Computed values

LDA gives ordered ScIn0.5Ga0.5O3 [R3, No. 146] a theoretical band gap of 2.9 eV.
PET-OMAD-S (machine-learned potential) predicts that Mg6S3Te2Se [P31m, No. 157] has a bulk modulus of 44 GPa.
GW (G₀W₀@LDA) gives cubic ZrO2 (at a pressure of 6 GPa) a theoretical band gap of 5.1 eV. In the lab, ZrO2 (cubic fluorite, Fm-3m) at ambient pressure shows a band gap of 5.8 eV (indirect).
PBEsol gives W2V2SeTe7 [P3m1] (on the lattice of W2Mo2SeTe7) a net magnetic moment of 0.1 μB/atom.
PBE predicts that RhCo4Ni [Cm, No. 8] (biaxially strained by +3% in the (001) plane) has a density of states within about 0.2 eV of the Fermi level of 1.063 states/eV per atom, a spin polarisation near the Fermi level of -61.03 %, a largest spin moment on one atom of 1.773 μB, an energy relative to the unstrained cell of 18.74 meV/atom and a mean in-plane stress, positive in tension of 7.904 GPa.
r²SCAN gives SrPb3 [Pm-3m, No. 221] (biaxially strained by +3% in the (111) plane) a volume of 33 Å³/atom. As measured, unstrained SrPb3 (P4/mmm) has a volume of 30.84 Å³/atom (diffraction).
PBE+D3(BJ) predicts that Se [C2/m, No. 12] (remark: doubtful) has a density of states within about 0.2 eV of the Fermi level of 0.173 states/eV per atom.
PBE gives Ga8P5As3 [Pm] a formation energy of -0.4 eV/atom.
PBEsol gives hexagonal Y2O3 [P-3m1, No. 164] a mean electron effective mass of 0.78 m_e.
PBEsol predicts that Si5CGe4 [Imm2, No. 44] (remark: doubtful) has a shear modulus (Hill average) of 64.75 GPa, a Young's modulus (Hill average) of 157.6 GPa, a Poisson's ratio (Hill average) of 0.217, a Vickers hardness (empirical estimate) of 9.777 GPa, a longitudinal speed of sound in a polycrystal of 6.713 km/s and a transverse speed of sound in a polycrystal of 4.036 km/s.
SCAN predicts that cubic SrRuO3 (remark: doubtful) has a net magnetic moment of 0.4 μB/atom. In experiments on SrRuO3 (orthorhombic), the saturation moment per atom is 0.28 μB (low temperature).
SevenNet-l3i5 (machine-learned potential) gives Ti3Nb3Al2C4 [P-3m1, No. 164] an elastic constant C44 of 78.64 GPa, a Poisson's ratio (Hill average) of 0.288, a longitudinal speed of sound in a polycrystal of 7.321 km/s, a transverse speed of sound in a polycrystal of 3.997 km/s and an elastic Debye temperature of 560.8 K.
PBEsol gives FePtPdNi [P2/m, No. 10] a formation energy of -0.1 eV/atom.
MACE-MPA-0 (machine-learned potential) predicts that SrGa2As2 [P21/c, No. 14] (biaxially strained by -1% in the (001) plane) has a volume of 25 Å³/atom.
PET-OMAD-S (machine-learned potential) gives C15 Mg2La [Fd-3m, No. 227] a volume of 27 Å³/atom. As measured, it has a volume of 28.49 Å³/atom (295 K, diffraction).
rev-vdW-DF2 predicts that CdSnS2 [P4mm] has a volume of 24 Å³/atom.